DFT results

r²SCAN+rVV10 gives NaBiS2 [P41212] a D_calc of 5.25 g/cm3, a formation energy with respect to competing phases of 18 meV/atom and a cohesive energy of 3.33 eV per atom. r²SCAN predicts that Ag2Hg2SiSe3S2 [P21] has a hydrogenic donor binding energy of 6.3 meV, a hydrogenic donor radius of 68.3 Å and a static permittivity ε_s in the screened Coulomb potential of a point charge of 16.6. r²SCAN+rVV10 predicts that ordered PdTe1.5S0.5 [Cm] has a V/N of 22.9 Å3/atom. r²SCAN gives the (0001) surface of Co1 Y1 [R-3m] a surface energy of 0.72 J/m². r²SCAN+U predicts that scheelite-type ScVO4 [I41/a] has a magnetic moment of 0.00 μ_B/atom. r²SCAN gives As2 Si1 Zn1 [Pmc21] a theoretical direct band gap of 0.58 eV. In the lab, As2 Si1 Zn1 (I-42d) shows a smallest direct gap of 2.13 eV (300 K, A transition, electroreflectance). r²SCAN gives Nb1 Pd2 Pt1 [Pmn21] a V/N of 15.4 Å3/atom. r²SCAN+rVV10 predicts that AlGeAsO6 [P312] has a D_calc of 5.54 g/cm3 and a cohesive energy of 5.16 eV per atom. r²SCAN predicts that Cu18In9Ga8CmO36 [P-3m1] has a formation energy per atom of -1.41 eV per atom. r²SCAN+rVV10 predicts that Be2 Te3 Zn1 [Cc] has a modulus of elasticity in shear of 36 GPa and an elastic modulus (E) of 89 GPa. r²SCAN+rVV10 predicts that CaLa2Sb2Te3 [P4/nmm] has a magnetic moment of 0.00 μ_B/atom. r²SCAN gives ordered Zr0.5Ti0.5Zn2 [F-43m] a maximum magnetic moment on an individual atom of 1.36 μ_B, a saturation magnetic polarisation J_s of 0.31 T, an absolute DOS spin polarization at E_F of 21 % and a FM stabilisation energy against the most favourable competing order of 48 meV per magnetic atom. r²SCAN predicts that the (2-1-16) surface of O25 P6 Si2 Sn3 [R-3] has a surface energy of 1.19 J/m². r²SCAN predicts that Ag2AlBSe4 [I-4] has a formation energy per atom of -0.43 eV per atom. r²SCAN predicts that Hf5 N6 Rb1 [P-3m1] has a modulus of elasticity in shear of 113 GPa and an elastic modulus (E) of 282 GPa. r²SCAN0 gives Mg8 O32 S7 U1 [Cmm2] a magnetic moment of 0.00 μ_B/atom. r²SCAN gives Al2 Ga1 N3 [P3m1] a V/N of 10.7 Å3/atom. r²SCAN+U+rVV10 predicts that Cu11O12 [C2/m] has a V/N of 10.6 Å3/atom. r²SCAN predicts that As1 Cu1 [P63/mmc] has a formation energy per atom of 0.20 eV per atom. r²SCAN predicts that the (213) surface of ordered Mg0.5Zn0.5Pd [I4/mmm] has a workfunction of 4.07 eV. r²SCAN predicts that Ga1 Ni1 Sc2 [Fm-3m] has a magnetic moment of 0.00 μ_B/atom. r²SCAN+D4 predicts that B1 O1 [R-3m] has an interlayer sliding barrier of 2.87 meV Å⁻² and an energy barrier for interlayer sliding at the more resistant gap if two exist of 2.87 meV Å⁻². r²SCAN predicts that Na4GeNb2TeO12 [C2] has a theoretical E_gap of 3.19 eV. r²SCAN gives spinel LiTi2O4 [Fd-3m] a V/N of 10.5 Å3/atom. Experiment gives LiTi2O4 (Fd-3m) a volume of 10.55 Å³/atom (diffraction).